DFT results

Experiment gives unstrained BeO (P42/mnm) a volume of 6.97 Å³/atom (diffraction). When BeO (P42/mnm) (+1% uniaxial strain along [110]) is calculated with PBEsol, the volume is 7.2 Å³ per atom.
When BaTl2Te4 (P4/nbm, tetragonal) is calculated with HSE06, the computed band gap is 0.34 eV.
When Hf3N (R-3c, rhombohedral) is calculated with r2SCAN, the density is 13.16 g/cm³, the mean distance to the nearest neighbour is 2.235 Å, the lattice constant a is 5.561 Å, the lattice constant c is 15.53 Å and the mean distance from the Hf site to its 2 nearest neighbours is 2.235 Å.
We ran PBEsol on CsInW2O8 (P-3m1) (-2% biaxial strain in the (10-10) plane) and found that its energy relative to the unstrained cell is 2.450 meV/atom and its mean in-plane stress, positive in tension is -0.999 GPa.
We ran vdW-DF3-opt2 on rhombohedral BaTiO3 (R3m, rhombohedral) (under uniaxial strain of +1.5% in the [11-20] direction) and found that its energy relative to the unstrained cell is 1.224 meV/atom and its uniaxial stress, positive in tension is 2.126 GPa.
When 4Hb-TaS2 (under biaxial strain of +0.5% in the (0001) plane) is calculated with MVS, the density of states within about 0.4 eV of the Fermi level is 0.511 states/eV per atom.
When ordered Mg0.5Hg0.5Se (P21/m, monoclinic) is calculated with HSE06, the computed band gap is 1.30 eV.
We ran PBEsol on Mg2AlBiO6 (R3, rhombohedral) and found that its lowest optical phonon at the zone centre (negative if imaginary) is 192.4 cm⁻¹, its mean electronic relative permittivity is 4.816, its long-wavelength refractive index (mean over directions) is 2.194 and its birefringence (extraordinary less ordinary index) is 0.041.
When ordered CaSi0.5Ge1.5O5 (P-1, triclinic) is calculated with TM (remark: doubtful: it includes the strain energy of another functional's geometry), the energy of formation is -2.39 eV per atom.
We ran r2SCAN on Y2AuO2 (I4/mmm, tetragonal) and found that its volume is 17.8 Å³ per atom.
We ran M06-SX on ScGaAlN3 (P3m1, trigonal) and found that its computed smallest direct gap is 3.647 eV.
We ran BEEF-vdW on NbRhCoZn (I-4m2, tetragonal) (under 20 GPa) and found that its density of states within about 0.2 eV of the Fermi level is 0.425 states/eV per atom and its mean Fermi velocity is 4.723 10⁵ m/s.
We ran PET-OMAD-S (machine-learned potential) on Bi2ScAlO6 (R3, rhombohedral) and found that its bulk modulus is 119 GPa.
When ordered Hg0.5Zn0.5S0.75Se0.25 (R3m, rhombohedral) is calculated with Stillinger-Weber (force field) (remark: without LO-TO splitting), the top optical phonon is 428 cm⁻¹.
We ran r2SCAN on ordered Cs0.25Rb0.75PbI3 (Pm, monoclinic) and found that its bulk modulus is 13 GPa.
When TeSe3O12 (P2) is calculated with MACE-MPA-0 (machine-learned potential), the transverse speed of sound in a polycrystal is 2.886 km/s and the elastic Debye temperature is 416.5 K.
We ran HSE06 on CrMnAl (I4mm) and found that its elastic Debye temperature is 698.4 K.
We ran BLYP on ordered Hf0.5Zr0.5WGe (I4mm, tetragonal) (same cell size and shape as HfZrV2Ge2) and found that its density of states within about 0.2 eV of the Fermi level is 0.428 states/eV per atom.
We ran rVV10 on Ti2Ge (I4/mmm, tetragonal) and found that its density of states within about 0.2 eV of the Fermi level is 0.741 states/eV per atom and its mean Fermi velocity is 2.165 10⁵ m/s.
When ZrSnS2Se2 (Cm, monoclinic) is calculated with r²SCAN+D3(BJ), the volume is 24.7 Å³ per atom.
When HfMn2S6 (P-3m1, trigonal) is calculated with r²SCAN+SOC, the largest spin moment on one atom is 3.282 μB and the largest orbital moment on one atom, in size is 0.001 μB.
When unstrained MgCO3 (R-3c) is measured, the highest zone-centre phonon is 1446 cm⁻¹ (single crystal, Raman). When MgCO3 (P321, trigonal) (under uniaxial strain of -1% in the [0001] direction) is calculated with PBEsol (remark: without LO-TO splitting), the top optical phonon is 1460 cm⁻¹.
When AgCuSb (F-43m, cubic) (-4.5% equibiaxial strain in (001), other strain components zero) is calculated with HSE06, the density of states within about 0.2 eV of the Fermi level is 0.268 states/eV per atom, the mean Fermi velocity is 12.15 10⁵ m/s, the energy relative to the unstrained cell is 49.56 meV/atom and the mean in-plane stress, positive in tension is -10.16 GPa.
When SrCdBiF (P4/nmm, tetragonal) (under uniaxial strain of -2% in the [110] direction) is calculated with PBEsol, the computed band gap is 0.36 eV.
When Al0.75Ga0.25N (alloy, wurtzite, P63mc) is measured, the band gap is 5.25 eV (film, 300 K, deep-UV photoluminescence). When GaAl3N4 (Amm2) (-1.5% biaxial strain in the (001) plane, other dimensions held) is calculated with HSE06, the computed band gap is 4.38 eV.
In experiments on TiPd (Pm-3m), the volume is 16.08 Å³/atom (diffraction). We ran EAM (force field) on B19 TiPd (Pmma) and found that its volume is 16.6 Å³ per atom.
We ran WC on AgCuHgSnTe4 (I-4, tetragonal) (under 8 GPa) and found that its volume is 27.5 Å³ per atom.
We ran r²SCAN+SOC on TiVRuC (P-3m1, trigonal) and found that its density of states within about 0.2 eV of the Fermi level is 0.660 states/eV per atom.
We ran SevenNet-0 (machine-learned potential) on Gd3RbNa2S6 (C2/m, monoclinic) and found that its lowest optical phonon at the zone centre (negative if imaginary) is 66.12 cm⁻¹.
We ran PET-MAD-S 1.6 (machine-learned potential) on ordered PbGe0.25Sn0.75 (Cmm2, orthorhombic) (+3.6% [001] uniaxial strain, lateral dimensions fixed) and found that its energy relative to the unstrained cell is 7.548 meV/atom and its uniaxial stress, positive in tension is 1.783 GPa.
When SrNiAuCd (R3m) (+3% biaxial strain in the (11-20) plane) is calculated with r2SCAN (remark: doubtful), the energy relative to the unstrained cell is 7.786 meV/atom.
When ordered Mg3Ta0.5Nb0.5N3 (Amm2, orthorhombic) is calculated with r2SCAN, the transverse speed of sound in a polycrystal is 3.450 km/s and the elastic Debye temperature is 485.8 K.